vdW-DF3-opt1 run on BaSiF6 [R-3] finished: energy of formation = -3.64 eV per atom [observed: BaSiF6 (R-3m): formation enthalpy = -2894 kJ/mol (298 K)]
PET-OMAD-S (machine-learned potential) run on ordered PtGeTe0.5S0.5 [P2_1, No. 4], at 10 GPa finished: lowest optical phonon at the zone centre (negative if imaginary) = 85.59 cm⁻¹
GGA-PBEsol run on N2 Si1 [Pa-3, No. 205], (001)-plane biaxial strain: +2.4% finished: static permittivity = 12.1
BEEF-vdW run on Be3 Mg2 S2 Se3 [R3m, No. 160] finished: energy of formation = -1.00 eV per atom
DFT-LDA run on ordered Na0.5Li0.5InO2 [I-4, No. 82] (remark: doubtful) finished: hole mass (harmonic mean over directions) = 0.991 m_e
HISS+SOC run on As1 Nb1 [I4_1md, No. 109], (100)-plane biaxial strain: +2.4% finished: volume = 17.5 Å³ per atom [observed: unstrained As1 Nb1 (I41md): volume = 17.39 Å³/atom (diffraction)]
r2SCAN+rVV10 run on Mo3 S2 Se6 Ti1 [P3m1, No. 156] finished: density of states within about 0.4 eV of the Fermi level = 0.129 states/eV per atom
HSE run on Mo1 V4 [R-3m, No. 166], at 12 GPa finished: volume = 12.8 Å³ per atom
GGA-PBEsol run on Sn4S2SeTe [C2/m] finished: energy of formation = -0.40 eV per atom
SevenNet-l3i5 (machine-learned potential) run on In1 Ir3 Mg2 Ru3 Sn3 [Imm2, No. 44] finished: volume = 16.4 Å³ per atom
r²SCAN run on Mo1 Ti1 [Cmme, No. 67] finished: volume = 16.3 Å³ per atom
r²SCAN run on Br2 I4 In1 Na2 Sc1 [P-1, No. 2] (remark: without LO-TO splitting) finished: top optical phonon = 225 cm⁻¹
r²SCAN run on Cd1 F6 Pb1 [R-3, No. 148], (0001)-plane biaxial strain: -1.5% finished: lattice constant a = 5.232 Å, lattice constant c = 15.52 Å, density = 5.873 g/cm³, mean distance to the nearest neighbour = 2.095 Å, shortest distance from F to its first shell of neighbours = 2.077 Å, longest distance from F to its first shell of neighbours = 2.221 Å
r2SCAN+D3(BJ)-ATM run on In2Al2AsSb3 [Pmm2], on the lattice of In2Ga2AsSb3 finished: calculated band gap = 0.77 eV
GGA-PBEsol run on Nb1 Rh3 Ti2 [P4/mmm, No. 123] finished: calculated band gap = 0.00 eV
AK13 run on ordered Mg0.125Cd0.25Zn0.625O [P3m1, No. 156] finished: calculated smallest direct gap = 1.413 eV